According to PBE, Sc2Y3In3O12 [R3] has a calculated band gap Eg of 3.12 eV.
According to r2SCAN, elemental iron (Fe) [I4/mmm, #139] (uniaxial strain ε = +1.6% along [100]) has a volume per atom of 11.6 Å³/atom. In experiments on unstrained Fe (Im-3m), the volume is 11.64 Å³/atom (10 K, diffraction).
At the PBEsol level, Sn₂STe [P4/mmm, #123] shows a lowest zone-centre optic mode frequency (negative when imaginary) of -102.1 1/cm.
At the LDA level, a two-dimensional crystal of PtSnSe₄ (remark: without LO-TO splitting) shows an ω_max(Γ) of 241 1/cm.
According to MACE-MPA-0 (machine-learned potential), Cd3HgTe4 [Cm] (+2% biaxial strain in the (100) plane) has a volume per atom of 37.8 Å³/atom.
At the GFN1-xTB (tight binding) level, 4H-SiC [P63mc] (-2.4% biaxial strain in the (0001) plane, other dimensions held) shows a calculated band gap Eg of 2.30 eV. In the lab, unstrained SiC (4H, P63mc) shows a band gap of 3.2 eV (298 K).
At the SevenNet-0 (machine-learned potential) level, W₃Nb [Cmmm, #65] shows a Hill-averaged shear modulus GH of 24.01 GPa and a VRH-averaged elastic modulus E of 69.79 GPa.
At the r2SCAN level, Ga5AlP6 [Cm] shows a calculated minimum direct energy gap of 1.887 eV.
According to r2SCAN, Sn₂TiSiO₈ [P3m1, #156] has a calculated band gap Eg of 3.73 eV.
At the PBE level, V3Co2NiSi3 [P3m1] shows a magnetic moment per atom of 0.06 Bohr magnetons per atom.
According to PBEsol, chromium monosilicide (CrSi) [P2₁3, #198] (under biaxial strain of +3% in the (001) plane) has a mean density of states in a window of roughly ±0.2 eV centred on EF of 1.147 states/eV per atom, an E(ε) − E(0) of 27.66 meV/atom and an average in-plane normal stress (+ tensile, − compressive) of 11.81 GPa.
At the PBE level, SnSrN₂ [P4/nmm, #129] shows a density ρ of 5.680 g/cm3, an average nearest-neighbour interatomic distance of 2.192 Å, a cell parameter a of 4.017 Å, a lattice parameter c of 8.490 Å and a ⟨dNN⟩ (Sn site, 5-fold coordination) of 2.173 Å.
According to PBEsol, Sn₈AuNi [C222, #21] (under biaxial strain of +1.2% in the (100) plane) has a largest Ni–ligand distance in the first coordination shell of 2.719 Å and an out-of-plane strain normal to (100) of -0.752 %.
At the MACE-MPA-0 (machine-learned potential) level, gamma-magnesium silver antimonide (+2.4% biaxial strain in (001), no Poisson relaxation) shows an E(ε) − E(0) of 9.076 meV/atom and an average in-plane normal stress (+ tensile, − compressive) of 2.406 GPa.
According to r2SCANh, B₂NP [P6̄m2, #187] has a calculated band gap Eg of 0.00 eV.
According to PBEsol, Zn₂SSe [Cm, #8] has an electron effective mass m* of 0.13 m0.